{"compound": "CdSnSi2O7", "space_group": "C2", "method": "PBE+D3(BJ)", "average volume per atom [Å³/atom]": 12.1}
{"compound": "Ta5P6", "space_group": "P63/mcm", "method": "SevenNet-0 (machine-learned potential)", "average volume per atom [Å³/atom]": 16.8}
{"compound": "MgZn2O3", "space_group": "P3m1", "method": "PBEsol", "electron effective mass [mₑ]": 0.22}
{"compound": "CrNbS4", "system": "sheet, on the lattice of CrNbSe4", "method": "optB86b-vdW", "electron work function [eV]": 6.03}
{"compound": "AsMgPPb", "space_group": "R3m", "system": "in the MgGePAs lattice", "method": "PBE+SOC", "DOS near EF (about ±0.2 eV) [states/eV per atom]": 0.148}
{"compound": "I2NbS2", "system": "2D slab", "method": "LDA", "electron affinity χ [eV]": 4.27}
{"compound": "CoHfNi2Si4", "space_group": "Pm", "system": "pressurized to 20 GPa", "method": "PBEsol", "average volume per atom [Å³/atom]": 11.6}
{"compound": "BiP6", "space_group": "C2/m", "system": "+1.5% uniaxial deformation along [001]", "method": "PET-OMat-S (machine-learned potential)", "average volume per atom [Å³/atom]": 20.1}
{"compound": "CeO2", "space_group": "I41/amd", "method": "PBEsol", "incompressibility [GPa]": 130, "lab value": "CeO2 (Fm-3m): bulk modulus = 220 GPa (powder, high-pressure synchrotron X-ray diffraction)"}
{"compound": "Cr2MnS4", "space_group": "C2/m", "system": "+1.2% uniaxial deformation along [010]", "method": "revTPSS", "largest on-site spin moment [Bohr magnetons]": 3.874, "lab value": "unstrained Cr2MnS4 (Fd-3m): ordered moment = 4.7 μB (powder, for Mn, 4.2 K, neutron diffraction)"}
{"compound": "Br2CsIPb", "space_group": "P4/mmm", "method": "PBE", "electron effective mass [mₑ]": 0.19}
{"compound": "Li8SnO6", "space_group": "P63cm", "method": "LDA", "C13 [GPa]": 48.32, "C33 [GPa]": 139.6, "C44 [GPa]": 56.26, "νH": 0.263, "polycrystalline P-wave velocity [km s⁻¹]": 6.691, "transverse sound velocity vt of the polycrystalline aggregate [km s⁻¹]": 3.795}
{"compound": "TiMoIr3Co3", "space_group": "P-4m2", "system": "+2% biaxial strain in the (001) plane", "method": "LAK", "DOS near EF (about ±0.2 eV) [states/eV per atom]": 0.544, "E_strain [meV atom⁻¹]": 13.81, "average in-plane stress (tensile positive) [GPa]": 8.059}
{"compound": "ordered Hf0.25Zr0.75Se2", "space_group": "P-4m2", "method": "GW (G0W0 from PBE)", "computed electronic band gap [eV]": 0.85}
{"compound": "Bi2Ge2Te5", "space_group": "Cm", "system": "(100)-plane biaxial strain: +2%, cell clamped out of plane", "method": "PBEsol", "E_strain [meV atom⁻¹]": 7.544, "average in-plane stress (tensile positive) [GPa]": 1.737}
{"compound": "Ag2CoCu", "space_group": "Ama2", "system": "-2% uniaxial deformation along [010]", "method": "PBEsol", "lattice parameter a [Å]": 4.341, "length of lattice vector b [Å]": 9.358, "c-axis length [Å]": 5.463, "crystal density [g/cc]": 10.12, "average nearest-neighbor distance [Å]": 2.558, "minimum first-shell distance around Cu [Å]": 2.483}
{"compound": "wurtzite CSi", "system": "hexagonal wurtzite as starting point", "method": "PBEsol", "remark": "doubtful: it includes the strain energy of another functional's geometry", "relative total energy (R3m phase taken as zero) [meV atom⁻¹]": 2.93}
{"compound": "MnNiY", "space_group": "Pnma", "method": "PBE", "largest on-site spin moment [Bohr magnetons]": 3.380}
{"compound": "MnP", "space_group": "P63/mmc", "method": "PBEsol", "remark": "not the ground state", "average volume per atom [Å³/atom]": 11.9, "lab value": "MnP (Pnma): volume = 12.34 Å³/atom (diffraction)"}
{"compound": "AlInO3", "space_group": "R32", "method": "LDA", "static εr": 12.4}
{"compound": "CoSi", "space_group": "Pnma", "method": "LDA", "magnetic moment per atom [μB/atom]": 0.00}
{"compound": "As2Ga2InSb", "space_group": "P3m1", "method": "MACE-MPA-0 (machine-learned potential)", "remark": "without LO-TO splitting", "maximum zone-center phonon frequency (no LO-TO splitting) [cm-1]": 225}
{"compound": "AsIIr", "system": "2D slab", "method": "LDA", "computed electronic band gap [eV]": 0.00}
{"compound": "CSSiZn", "space_group": "P3m1", "method": "r2SCAN", "computed smallest direct gap [eV]": 2.466}